| compound | symmetry | method | atomic volume [Å³ per atom] | lab value |
|---|---|---|---|---|
| AuTe2Cl | Cmcm, no. 63 | PBE | 28.3 | volume = 26.16 Å³/atom (diffraction) |